{"formula": "Ni3Fe", "sg": "Fm-3m, no. 225", "xc": "WC", "V/N [A^3/atom]": 10.8, "experiment": "Ni3Fe (Pm-3m): volume 11.14 Å³/atom (diffraction)"}
{"formula": "SnPb4Te5", "sg": "R-3m, no. 166", "xc": "DFT-HSE06", "calculated electronic band gap [eV]": 0.98, "experiment": "Pb0.8Sn0.2Te (alloy, Fm-3m): band gap 0.21 eV (300 K, p-type, near-surface region, from extrapolation of capacitance curve, electrolyte capacitance-voltage)"}
{"formula": "NbTa3O10", "sg": "Pm, no. 6", "xc": "DFT-r2SCAN", "lattice parameter a [Å]": 5.627, "length of lattice vector b [Å]": 3.564, "c-axis length [Å]": 12.06}
{"formula": "WNbS2Te2", "sg": "Cm, no. 8", "xc": "r2SCAN+D3(BJ)", "V/N [A^3/atom]": 21.9}